Simulation summary

compound	space group	system	theory	average volume per atom [Å^3/atom]	experiment
cubic BaTiO3	Pm-3m	at 1.5 GPa	PET-OMat-S (machine-learned potential)	13.0	BaTiO3 (Pm-3m) at ambient pressure: volume = 12.86 Å³/atom (diffraction)
chalcopyrite ZnGeAs2	I-42d	-1% biaxial strain in the (110) plane	PBE+D3(BJ)	23.0	unstrained ZnGeAs2 (I-42d): volume = 22.40 Å³/atom (diffraction)
In3Sn	Cmmm, #65	+0.75% biaxial strain in the (010) plane	r2SCAN	26.9	-
LaInSb	I41md	at 0.5 GPa	r2SCAN	30.9	-
Sb2Se3	C2/m	-	PET-OMAD-S+D3(BJ) (machine-learned potential)	24.3	Sb2Se3 (Pnma): volume = 27.09 Å³/atom (diffraction)
As2Se3	C2/m, #12	-	r2SCAN+D4	24.3	volume = 23.13 Å³/atom (diffraction)
WMoO6	P4mm	-	PBE	14.5	-
Hf2Co3Pt3B2	P4mm, #99	-	MACE-MPA-0 (machine-learned potential)	13.4	-
K2TeI6	Fm-3m, #225	-	MACE-MPA-0 (machine-learned potential)	46.5	-
Mg3CdF8	Cmmm, #65	-	PBEsol	12.0	-
half-Heusler TiPtSn	-	+1.5% biaxial strain in the (001) plane	PBEsol	19.7	unstrained TiPtSn (F-43m): volume = 19.48 Å³/atom (diffraction)
Li6CdCl8	Fm-3m, #225	-	LDA	17.0	-
TiWAl2Ni2	Imm2, #44	-	PBE	13.5	-
hexagonal Co2Ge	P63/mmc	-	PBE	11.6	-
GeGa2S4	R-3m, #166	at 4 GPa	LDA	17.1	-
Zn4SnS6	Cc, #9	-	PBEsol	21.3	-